Task: estimate the r2SCAN+D3 result for NdB6 (Pm-3m).
Answer: formation energy -0.55 eV/atom
As measured, it has a formation enthalpy of -327 kJ/mol (at 298 K).

Q: What does BEEF-vdW, with its ensemble's spread give for tetragonal Th₃Si₂ (P4/mbm, No. 127)?
A: The formation energy is -0.66 eV/atom.
As measured, Th3Si2 (P4/mbm) has a formation enthalpy of -279.6 kJ/mol (298 K).

Task: estimate the B3LYP result for orthorhombic YCu₂ (Imma, No. 74).
Answer: formation energy -0.34 eV/atom

Task: estimate the r2SCANh result for tetragonal BaMn₂P₂ (I4/mmm, No. 139).
Answer: formation energy -1.08 eV/atom

Task: estimate the LAK result for CdCl2-type nickelous chloride.
Answer: formation energy -1.31 eV/atom
In the lab, it shows a formation enthalpy of -73 kcal/mol (298 K).

Q: What does SCAN give for Na2IrO3 (C2/m)?
A: The formation energy is -1.41 eV/atom.

Q: What does PBE+U give for monoclinic AlVTe₂O₈ (P2₁/c, No. 14)?
A: The formation energy is -2.05 eV/atom.

Task: estimate the PBE0 result for cadmium selenochromite spinel.
Answer: formation energy -0.87 eV/atom

Q: What does r2SCAN meta-GGA give for orthorhombic aluminium tungstate?
A: The formation energy is -2.60 eV/atom.

Q: What does vdW-DF3-opt2 give for xenotime yttrium(III) phosphate?
A: The formation energy is -3.21 eV/atom.

Q: What does DFT (PBEsol) give for TlAsSe2 (P21/c)?
A: The formation energy is -0.21 eV/atom.

Task: estimate the vdW-DF3-opt2 result for Cu3Au-type PtCu₃.
Answer: formation energy -0.14 eV/atom
In the lab, PtCu3 (Pm-3m) shows a formation enthalpy of -43.2 kJ/mol, or -0.112 eV per atom.